| Formula | Space group | System | Functional | Result | experiment |
|---|---|---|---|---|---|
| In4AlP2As3 | R3m, No. 160 | substitutional cadmium on the indium site (site 2 of 4), doped with 25% cadmium | DFT-PBE | lattice parameter a 4.192 Å; lattice parameter c 53.00 Å; ⟨dNN⟩ (dopant site, 4-fold coordination) 2.603 Å; per-atom volume change ΔV/V0 -0.626 % | - |
| Bi3Se4 | R-3m, No. 166 | - | PBE+D3(BJ) | lattice parameter a 4.324 Å; lattice parameter c 36.75 Å; ρ_calc 7.892 g/cm³; mean nearest-neighbour distance 2.913 Å; average spacing between adjacent layers 12.25 Å | a = 4.23, c = 40.5 Å (rhombohedral, related to tetradymite, hexagonal axes, electron diffraction) |
| HfZrS3Se | P3m1 | - | PBE+D3(BJ) | lattice parameter a 3.647 Å; lattice parameter c 11.62 Å | - |
| rock-salt HfN | Fm-3m, No. 225 | substitutional carbon on the nitrogen site, 1 of 16 replaced | DFT-PBE | lattice parameter a 4.542 Å; ⟨dNN⟩ (dopant site, 6-fold coordination) 2.252 Å; per-atom volume change ΔV/V0 0.479 % | - |
| wurtzite InSb | P6_3mc, No. 186 | - | DFT (r2SCAN) | lattice parameter a 4.624 Å; lattice parameter c 7.612 Å; ρ_calc 5.574 g/cm³; mean nearest-neighbour distance 2.837 Å; shortest interatomic contact 2.837 Å | InSb (P63mc): a = 4.571, c = 7.522 Å (nanostructure, X-ray diffraction); InSb (cubic, F-43m): density = 5.78 g/cm³ |
| Pb2TiSnO6 | Pmm2, No. 25 | - | DFT-PBE | lattice parameter a 4.034 Å; cell length b 8.003 Å; lattice parameter c 4.277 Å | - |
| hexagonal diamond Si | P63/mmc | - | DFT-PBEsol | lattice parameter a 3.827 Å; lattice parameter c 6.325 Å; ρ_calc 2.325 g/cm³; mean nearest-neighbour distance 2.349 Å; shortest distance between non-H atoms 2.349 Å | a = 3.8, c = 6.28 Å (δ-Si, α-La type, decompressed from β-Si); Si (Fd-3m): density = 2.3 g/cm³ (bulk) |
| Mo4S3Se2Te3 | Cm | P substituting for Se (site 1 of 2), 25% P | PBE+D3(BJ) | lattice parameter a 25.94 Å; cell length b 3.308 Å; lattice parameter c 5.691 Å; ⟨dNN⟩ (dopant site, 3-fold coordination) 2.430 Å; per-atom volume change ΔV/V0 -2.156 % | - |